Computed values

With DFT (PBEsol), we obtain for NbV6 (R-3) a lowest optical phonon at the zone centre (negative if imaginary) of 125.2 cm⁻¹.

With PET-MAD-S 1.6 (machine-learned potential), we obtain for Al5P2As3 (R3m) a volume of 22 Å³/atom.

In experiments on SnSe (Fm-3m), the volume is 27.27 Å³/atom (diffraction). Calculations on SnSe (Fmm2) with r2SCAN+rVV10 yield a volume of 29 Å³/atom.

With HSE06 hybrid DFT, we obtain for PtRhIrTi (Pmmm) (uniaxial strain ∥ [100]: +1.5%) a volume of 14 Å³/atom.

Calculations on NbOI2 (C2/m) with MACE-MPA-0+D3(BJ) (machine-learned potential) yield a highest zone-centre vibration of the computed cell of 339.6 cm⁻¹.

With DFT (PBEsol), we obtain for La6InAgZn4 (I4/mmm) (on the lattice of Y6InAgZn4) a density of states within about 0.4 eV of the Fermi level of 0.845 states/eV per atom.

With DFT (PBEsol), we obtain for ordered Cs1.5Li1.5Sb (R-3m) a lowest optical phonon at the zone centre (negative if imaginary) of 31.53 cm⁻¹, a mean electronic relative permittivity of 6.341 and a long-wavelength refractive index (mean over directions) of 2.518.

Experiment gives unstrained GaN (P63mc) a volume of 11.52 Å³/atom (diffraction). Calculations on zinc-blende GaN (ε_biax = -3% in the (110) plane) with GFN1-xTB (tight binding) yield a volume of 12 Å³/atom.

Measurements on AgI (wurtzite, P63mc) find a band gap of 2.8 eV (300 K). Calculations on AgI (P-3m1) with RS-DDH yield a calculated smallest direct gap of 3.122 eV.

Measurements on Au2BaO4 (I41/a) find a volume of 15.14 Å³/atom (diffraction). Calculations on Au2BaO4 (I41/a) with WC yield a volume of 15 Å³/atom.

With DFT (PBEsol), we obtain for LaSeO (Cmce) a formation energy of -2.6 eV/atom.

In experiments on unstrained NiWO4 (P2/c), the volume is 10.65 Å³/atom (diffraction). With HSE06 hybrid DFT, we obtain for NiWO4 (P2/c) (+1% biaxial strain in the (001) plane) (remark: not the ground state) a volume of 11 Å³/atom.